With r2SCAN meta-GGA, we obtain for trigonal MgRe2N4 (P-3m1) a volume per atom of 10.4 Å³ per atom.
Calculations on orthorhombic NiInO3 (Pnma) with r2SCAN meta-GGA yield a volume per atom of 10.1 Å³ per atom.
Calculations on Gd7Cu16TaO32 (P2) with r2SCAN+U yield a volume per atom of 11.0 Å³ per atom.
Calculations on rhombohedral MgCu3 (R3m) with r2SCAN meta-GGA yield a volume per atom of 13.5 Å³ per atom.
Calculations on hexagonal LaY2Ag3F12 (P-6) with r2SCAN meta-GGA yield a volume per atom of 13.4 Å³ per atom.
Calculations on monoclinic Ba16CuAl6NbSb8S40 (Cm) with HSEsol yield a volume per atom of 26.3 Å³ per atom.
With r2SCAN meta-GGA, we obtain for tetragonal Ni11CuSn2Te4 (P4mm) a volume per atom of 15.4 Å³ per atom.
With r2SCAN meta-GGA, we obtain for monoclinic Sc3SbSe2 (C2/c) a volume per atom of 22.1 Å³ per atom.
With r2SCAN+rVV10, we obtain for tetragonal SiB39P40 (P-4) a volume per atom of 11.8 Å³ per atom.
Calculations on hexagonal ScTaW2C4 (P63mc) with DFT (PBEsol) yield a volume per atom of 10.7 Å³ per atom.
In experiments on Mg3Nb6O11 (P-3m1), the volume is 11.80 Å³/atom (diffraction). Calculations on trigonal Mg3Nb6O11 (P-3m1) with r2SCAN+rVV10 yield a volume per atom of 11.8 Å³ per atom.
In experiments on Nb3Au (Pm-3n), the volume is 17.66 Å³/atom (diffraction). Calculations on tetragonal Nb3Au (P4/nmm) with DFT (PBEsol) yield a volume per atom of 17.4 Å³ per atom.